crystal; space group; case; method; result; lab value
Ga2NAs; R3m; -; PET-OMAD-S (machine-learned potential); "elastic stiffness constant C44 43.57 GPa; Voigt-Reuss-Hill Poisson ratio ν_VRH 0.321; empirically estimated Vickers hardness 5.821 GPa; speed of sound (longitudinal, polycrystalline) 5.061 km/s; polycrystalline shear wave velocity 2.599 km/s; θD from the mean sound velocity 339.6 K"; -
Sc4YAlN6; Amm2, no. 38; -; DFT-HSE06; formation energy per atom -1.79 eV atom⁻¹; -
SnTa2O6; C2/c; -; DFT-HSE06; average volume per atom 13.0 Å3/atom; SnTa2O6 (Cc): volume 12.85 Å³/atom (diffraction)
rock-salt ScS; -; uniaxially strained by +2.4% along [110]; HSEsol; theoretical band gap 0.00 eV; unstrained ScS (Fm-3m): band gap 0 eV (a metal, no gap)
CaAgGa2Si; Imm2, no. 44; -; HSE12+SOC; theoretical band gap 0.00 eV; -
β-CoGa; -; -; GW (G₀W₀@PBEsol); theoretical band gap 0.00 eV; -
Cs2Na3LiP2; Pm; -; DFT (LDA); formation energy per atom -0.38 eV atom⁻¹; -
CaSiTeO6; P-6c2, no. 188; -; DFT-r2SCAN; effective mass of electrons 0.58 m₀; -